crystal & space group & functional & result & experiment \\
\hline
Cu2O3Sr & Cmmm, no. 65 & DFT-r2SCAN & calculated minimum vertical gap between the valence and conduction bands 1.40 eV & - \\
Ru2Si2U & I4/mmm, no. 139 & DFT-PBEsol & f → unoccupied band transition energy within Hubbard-I 3.2 eV & - \\
Sr2FeSbO6 & C2/m & DFT-HSE06 & highest magnetic moment on any atom 4.05 Bohr magnetons; volume magnetization μ0M 0.00 T; lowest energy among non-FM spin configurations, referenced to FM -35 meV per magnetic atom & - \\
dolomite-type B2BaO6Ti & - & DFT-r2SCAN & cell volume per atom 12 Å^3/atom & volume 11.92 Å³/atom (diffraction) \\
MoFeP & Pnma & DFT-PBE & ΔHf -0.6 eV atom⁻¹ & - \\
MnNaO2 & I41/a, no. 88 & DFT-PBE & ΔHf -1.7 eV atom⁻¹ & - \\
Rh3Sb4 & C2/m, no. 12 & DFT-PBE & magnetic moment 0.0 μB per atom & - \\
Hg3CrSe2F6 & P-3m1 & r2SCAN+rVV10 & magnetic moment 0.2 μB per atom & - \\
lonsdaleite (C) & - & DFT-HSE06 & calculated band gap 4.3 eV & C (diamond, Fd-3m): band gap 5.33 eV \\
AlF5Mg & Immm, no. 71 & DD-r2SCANH & calculated band gap 13.7 eV & - \\
Ag2CsO4P & I-42m, no. 121 & DFT-HSE06 & magnetic moment 0.0 μB per atom & - \\
RhTe3 & Pnnm & DFT-PBEsol & ΔHf -0.3 eV atom⁻¹ & - \\